{"formula": "ZnLa", "sg": "#221", "case": "constrained to the YZn lattice", "xc": "GGA-PBEsol", "calculated VBM–CBM gap [eV]": 0.0, "measured": "unstrained ZnLa (B2, Pm-3m): band gap 0 eV (a metal, no gap)"}
{"formula": "wurtzite indium(III) nitride", "sg": "#186", "xc": "HSE", "calculated VBM–CBM gap [eV]": 0.7, "measured": "band gap 0.7 eV (photoluminescence)"}
{"formula": "trigonal selenium", "sg": "#154", "case": "+1.5% strain applied along the [11-20] axis", "xc": "PBE+D3(BJ)", "calculated VBM–CBM gap [eV]": 0.5, "measured": "unstrained Se (hexagonal selenium, P3121): band gap 1.8 eV (quoted experimental value)"}
{"formula": "L10 NiFe", "sg": "P4/mmm", "case": "+1.5% uniaxial strain along [001], other dimensions held", "xc": "GGA-PBE", "calculated VBM–CBM gap [eV]": 0.0}
{"formula": "Pb2ZrHfO6", "sg": "P4mm", "case": "on the lattice of Pb2ZrTiO6", "xc": "HSE", "calculated VBM–CBM gap [eV]": 3.3}
{"formula": "TaSi5C6", "sg": "#156", "case": "-2.4% (11-20) biaxial strain, out-of-plane dimension fixed", "xc": "LDA", "calculated VBM–CBM gap [eV]": 0.0}
{"formula": "magnesium tin nitride", "sg": "#156", "case": "constrained to the MgGeN2 lattice", "xc": "HSE", "calculated VBM–CBM gap [eV]": 1.5, "measured": "unstrained MgSnN2 (alloy, Fm-3m): band gap 2.3 eV"}
{"formula": "TlSbO2", "sg": "P4mm", "case": "-2.25% biaxial strain in the (001) plane, other dimensions held", "xc": "r2SCAN+D3(BJ)", "calculated VBM–CBM gap [eV]": 1.0}